DFT results

HSE06 run on CuFeSb (P4/nmm), (100) surface, 3.8 Å film finished: magnetic moment = 1.13 μB per atom
r2SCAN run on MnCoPtGa(110) surface (F-43m, cubic), 8.4 Å thick film finished: magnetic moment = 1.34 μB per atom
r2SCAN run on CoNi3(100) surface (Imm2, orthorhombic), 7.3 Å thick film finished: magnetic moment = 1.03 μB per atom
PBEsol+SOC run on CaFeNiAs2 (I-4m2) (remark: not the ground state) finished: magnetic moment = 0.37 μB per atom [experiment: CaFeNiAs2 (alloy, I4/mmm): saturation moment per atom = 0.04 μB (1.8 K, SQUID magnetization isotherm)]